Computed values

compound & symmetry & case & method & average volume per atom [Å³/atom] & measured \\
\hline
SrAg$_2$Te$_2$ & I4/mmm & - & r²SCAN+D3(BJ) & 27 & - \\
purple plague (AuAl$_2$) & Fm$\bar{3}$m & biaxial ε$_∥$ = +2%, (111) plane & DFT-LDA & 18 & unstrained AuAl2 (Fm-3m): volume 18.00 Å³/atom (diffraction) \\
InCu2Sn4 & R-3m & - & PET-OMat-S (machine-learned potential) & 24 & - \\
Ga$_2$AlAs$_2$Sb & P3m1 & - & r2SCAN meta-GGA & 25 & - \\
La4AsS7 & P-4m2 & - & r2SCAN meta-GGA & 23 & - \\
stannite Cu2HgSiTe4 & I-42m & -1% uniaxial strain along [100] & GGA-PBEsol & 27 & - \\
Ca$_2$Pd$_2$Ag & C2/c & - & GGA-PBEsol & 21 & - \\
B2 CoGa & Pm-3m & - & vdW-DF3-opt2 & 12 & volume 11.92 Å³/atom (diffraction) \\
PbNiBiF & P4/nmm & - & PET-OMAD-S (machine-learned potential) & 20 & - \\
NbTe$_4$ & P4/mcc & biaxial ε$_∥$ = -1.5%, (100) plane & N12 & 28 & unstrained NbTe4 (P4/mcc): volume 28.88 Å³/atom (diffraction) \\
AgCu$_8$ & I4/mmm & - & GGA-PBEsol & 12 & - \\
Sc$_2$Ti$_2$Ni$_7$Pd$_5$ & I$\bar{4}$2m & biaxial ε$_∥$ = -3%, (001) plane & MACE-MPA-0 (machine-learned potential) & 13 & - \\